With BEEF-vdW, we obtain for silicon ditelluride (SiTe2) (I4/mcm) an atomic volume of 27.3 Å^3/atom.
With r2SCAN, we obtain for filled skutterudite LaOs4As12 an atomic volume of 18.6 Å^3/atom.
With LDA, we obtain for magnesium dicarbide (MgC2) (P4_2/mnm) (+0.8% biaxial strain in the (001) plane) an atomic volume of 12.3 Å^3/atom.
Calculations on VNiCoGa (F-43m) with PBEsol yield an atomic volume of 11.6 Å^3/atom.
With r2SCAN, we obtain for SrCuInS3 (Cmcm) (-1.5% uniaxial strain along [001]) an atomic volume of 20.7 Å^3/atom.
With PET-MAD-S 1.6 (machine-learned potential), we obtain for HfTaGaC (P-3m1) an atomic volume of 15.2 Å^3/atom.
Calculations on RuOCl2 (Immm) (at 4 GPa) with HSE06+D3(BJ) yield an atomic volume of 16.4 Å^3/atom.
With rev-vdW-DF2, we obtain for Li4NI (P4/nmm) an atomic volume of 21.5 Å^3/atom.
Calculations on Pd2InSn (P4/mmm) with MACE-MPA-0 (machine-learned potential) yield an atomic volume of 19.1 Å^3/atom.
Calculations on Na6CdSn2 (C2/m) (-2% biaxial strain in the (100) plane) with r2SCAN yield an atomic volume of 28.0 Å^3/atom.
With r2SCAN, we obtain for Sc5FeAg4 (P4/mmm) an atomic volume of 18.8 Å^3/atom.
Calculations on Ga4Al4N5As3 (P3m1) with PET-OMat-S (machine-learned potential) yield an atomic volume of 15.0 Å^3/atom.
With PBEsol, we obtain for calcium metaniobate (CaNb2O6) (Pbcn) an atomic volume of 12.4 Å^3/atom. In the lab, CaNb2O6 (Pbcn) shows a volume of 12.41 Å³/atom (diffraction).
Calculations on HgSnBi2 (Pmmn) with MACE-MPA-0 (machine-learned potential) yield an atomic volume of 30.2 Å^3/atom.
Calculations on WVSi4C6 (P3m1) with SevenNet-0 (machine-learned potential) yield an atomic volume of 10.9 Å^3/atom.
Calculations on B2 IrAl (Pm-3m) (at 12 GPa) with r2SCAN yield an atomic volume of 12.9 Å^3/atom.
Calculations on Li8Cu (I4/mmm) (-1% biaxial strain in the (100) plane) with PET-OMat-S (machine-learned potential) yield an atomic volume of 17.3 Å^3/atom.
With PET-MAD-S 1.6 (machine-learned potential), we obtain for Ru2TaVO8 (Imm2) (+1.2% biaxial strain in the (010) plane) an atomic volume of 10.8 Å^3/atom.
Calculations on LaNiO3 (Imma) (-3% biaxial strain in the (001) plane) with PBEsol yield an atomic volume of 10.6 Å^3/atom. Experimentally, unstrained LaNiO3 (R-3c) has a volume of 11.25 Å³/atom (diffraction).
Calculations on MgScTi4Co6 (I4/mmm) (at 15 GPa) with PBEsol yield an atomic volume of 12.1 Å^3/atom.
With LDA, we obtain for Sc3Ni2Cd (P4/mmm) an atomic volume of 16.6 Å^3/atom.
With r2SCAN, we obtain for MgZn3Hg2Te6 (C2) (+0.8% biaxial strain in the (001) plane) an atomic volume of 31.8 Å^3/atom.
With r2SCAN+rVV10, we obtain for C4H8N2O2Se (P-1) (+3% uniaxial strain along [010]) an atomic volume of 9.6 Å^3/atom.
Calculations on PbSn2Se2Te (P3m1) with LDA yield an atomic volume of 27.6 Å^3/atom.